We ran MEAM (force field) on PtNi5 (Pmmm) (-2% uniaxial strain along [001]) and found that its V/N is 11.6 Å³/atom. When PbHgFe$_{4}$ (P-6m2, hexagonal) is calculated with MACE-MPA-0 (machine-learned potential), the V/N is 15.6 Å³/atom. When GeSi$_{5}$N$_{8}$ (Pm, monoclinic) (-3% biaxial strain in the (010) plane) is calculated with PET-OMAD-S (machine-learned potential), the V/N is 10.3 Å³/atom. When VTiO$_{4}$ (Pc, monoclinic) (+2.25% biaxial strain in the (001) plane) is calculated with DFT-PBE, the V/N is 10.8 Å³/atom. In experiments on unstrained In2S3 (R-3c), the volume is 21.83 Å³/atom (diffraction). We ran PBE+D3(BJ) on indium sulfide (R-3m, rhombohedral) (-1% uniaxial strain along [1-100]) and found that its V/N is 22.0 Å³/atom. When AlNbZr2H6 (Amm2) (at 1.5 GPa) is calculated with rVV10, the V/N is 10.2 Å³/atom. In the lab, unstrained MoP (P-6m2) shows a volume of 14.35 Å³/atom (diffraction). When MoP (P-6m2) (+1.2% biaxial strain in the (0001) plane) is calculated with DFT-PBEsol, the V/N is 14.4 Å³/atom. We ran DFT-r2SCAN on AlBN$_{2}$ (P3m1, trigonal) and found that its V/N is 8.2 Å³/atom. We ran DFT-PBE on TaSbS$_{5}$ (Cmcm, orthorhombic) and found that its V/N is 35.4 Å³/atom. When MoTi$_{3}$CN$_{3}$ (Amm2, orthorhombic) (-3% biaxial strain in the (001) plane) is calculated with DFT-PBEsol, the V/N is 9.2 Å³/atom. We ran DFT-r2SCAN on Co$_{3}$Ti$_{3}$Ge$_{2}$Si (P-6, hexagonal) (+1% biaxial strain in the (0001) plane) and found that its V/N is 13.4 Å³/atom. When NbTiCl$_{6}$ (Fm-3m, cubic) is calculated with DFT-PBE, the V/N is 28.3 Å³/atom. We ran DFT-PBE on La3TiAl2O9 (P4/mmm) and found that its V/N is 11.6 Å³/atom. When AlGa$_{2}$As$_{3}$ (Imm2, orthorhombic) (+4.5% biaxial strain in the (001) plane) is calculated with PET-OMat-S (machine-learned potential), the V/N is 24.8 Å³/atom. We ran r2SCAN+rVV10 on TiTaSi2 (P4/mmm) and found that its V/N is 16.6 Å³/atom. We ran DFT-PBE on AlBNP (P3m1, trigonal) and found that its V/N is 11.6 Å³/atom. We ran Stillinger-Weber (force field) on CdHgSTe (Pmm2) (-1% biaxial strain in the (001) plane) and found that its V/N is 28.7 Å³/atom. We ran SevenNet-0+D3(BJ) (machine-learned potential) on HfSi$_{2}$N$_{4}$ (Cc, monoclinic) (at 6 GPa) and found that its V/N is 10.4 Å³/atom. When MgSnSeTe (P4/mmm) is calculated with DFT-PBE, the V/N is 27.3 Å³/atom. When TlRbYb$_{2}$S$_{2}$Se$_{2}$ (R3m, rhombohedral) (-2.4% biaxial strain in the (0001) plane) is calculated with DFT-PBEsol, the V/N is 25.6 Å³/atom. Experiment gives ScAlO3 (Pnma) a volume of 9.30 Å³/atom (293 K, diffraction). When scandium aluminate (C2/m, monoclinic) is calculated with DFT (LDA), the V/N is 10.1 Å³/atom. When WNbSSe$_{3}$ (P3m1, trigonal) (-1% biaxial strain in the (0001) plane) is calculated with r2SCAN+D3(BJ), the V/N is 20.3 Å³/atom. Experimentally, unstrained MgO (Fm-3m) has a volume of 9.35 Å³/atom (300 K, diffraction). When magnesium oxide (Fm-3m, cubic) (+2.4% biaxial strain in the (001) plane) is calculated with SevenNet-0 (machine-learned potential), the V/N is 9.9 Å³/atom. We ran rev-vdW-DF2 on NbFeO$_{2}$Se$_{2}$ (P2/m, monoclinic) (spins alternating (100) planes) and found that its V/N is 15.9 Å³/atom. We ran MACE-MPA-0 (machine-learned potential) on Nb2WVO8 (C2/m) (remark: not the ground state; doubtful: it relaxed to a cell whose proportions differ from the given one's by over 8%) and found that its V/N is 12.1 Å³/atom. We ran SevenNet-0 (machine-learned potential) on Ir$_{2}$RhTa (P4/mmm, tetragonal) and found that its V/N is 15.0 Å³/atom. Measurements on V (Im-3m) at ambient pressure find a volume of 13.78 Å³/atom (diffraction). When body-centered cubic vanadium (at 7.5 GPa) is calculated with SCAN, the V/N is 12.8 Å³/atom. We ran DFT-r2SCAN on AlSiGeTaO$_{8}$ (I-4m2, tetragonal) and found that its V/N is 10.1 Å³/atom. When Pt (Fm-3m) is measured, the volume is 15.09 Å³/atom (diffraction). When fcc platinum is calculated with DFT-PBE, the V/N is 15.6 Å³/atom. We ran DFT (LDA) on Ta$_{5}$Zr$_{2}$TiSi$_{4}$ (Cmm2, orthorhombic) (-3% uniaxial strain along [010]) and found that its V/N is 15.8 Å³/atom. When SnSi$_{7}$ (Cm, monoclinic) is calculated with GFN1-xTB (tight binding), the V/N is 23.0 Å³/atom. When Ti$_{3}$La$_{2}$Li$_{2}$O$_{10}$ (I4/mmm, tetragonal) (-1% biaxial strain in the (110) plane) is calculated with DFT-PBEsol, the V/N is 11.2 Å³/atom.